DFT results

| Formula | Space group | System | Theory | Remark | Maximum zone-center phonon frequency (no LO-TO splitting) [cm⁻¹] | measured |
|---|---|---|---|---|---|---|
| ZrTiO4 | P-4m2 | at 6 GPa | rigid-ion Morse (force field) | without LO-TO splitting | 928 | ZrTiO4 (zirconium titanate, Zr/Ti disordered, Pbcn) at ambient pressure: highest zone-centre phonon 790 cm⁻¹ (powder, Raman spectroscopy) |
| tetragonal InBP2 | P-4m2, tetragonal | - | DFT-PBEsol | without LO-TO splitting | 637 | - |
| trigonal Hg2AsF | P3m1, trigonal | - | SevenNet-0 (machine-learned potential) | without LO-TO splitting | 253 | - |
| NaBiO2 | C2/c | - | DFT-PBE | without LO-TO splitting | 457 | - |
| hexagonal niobium monophosphide | P-6m2, hexagonal | - | optB88-vdW | without LO-TO splitting | 356 | NbP (I41md): highest zone-centre phonon 391 cm⁻¹ (single crystal, Raman at room temperature) |
| rhombohedral InGaMgO4 | R3m, rhombohedral | -3% biaxial strain in the (0001) plane | DFT-PBEsol | without LO-TO splitting | 650 | - |
| rhombohedral K4CdAs2 | R-3m, rhombohedral | - | PET-MAD-S 1.6+D3(BJ) (machine-learned potential) | without LO-TO splitting | 262 | - |
| monoclinic Si2GeN4 | P2_1/m, monoclinic | +1% uniaxial strain along [010] | DFT-PBEsol | without LO-TO splitting | 1004 | - |
| B3 zinc monoxide | - | - | DFT-PBEsol | without LO-TO splitting | 385 | ZnO (P63mc): highest zone-centre phonon 552 cm⁻¹ (the silent B1 mode, at 10 K, by inelastic neutron scattering, on a single crystal) |
| zinc-blende gallium monoarsenide | - | +1% biaxial strain in the (001) plane | SevenNet-0 (machine-learned potential) | without LO-TO splitting | 216 | unstrained GaAs (F-43m): highest zone-centre phonon 268.2 cm⁻¹ (far-infrared ellipsometry) |
| tetragonal ZrAg | P4/nmm, tetragonal | on the lattice of TiAg | DFT (r2SCAN) | without LO-TO splitting | 259 | - |
| germanium(II) selenide | - | two-dimensional (2D) nanosheet, +1% biaxial strain in its plane | DFT (LDA) | without LO-TO splitting | 242 | - |
| SnS2 | I-42d | - | DFT-PBE | doubtful; without LO-TO splitting | 338 | SnS2 (P-3m1): highest zone-centre phonon 339 cm⁻¹ (single crystal, room-temperature far-infrared reflectivity) |
| marcasite-type osmium diantimonide | - | +1% uniaxial strain along [100] | DFT-PBEsol | without LO-TO splitting | 233 | - |
| marcasite-type FeSe2 | Pnnm | +2% biaxial strain in the (010) plane | WC | without LO-TO splitting | 310 | - |
| hexagonal Co5Ru3 | P-6m2, hexagonal | - | PET-OMat-S (machine-learned potential) | without LO-TO splitting | 265 | - |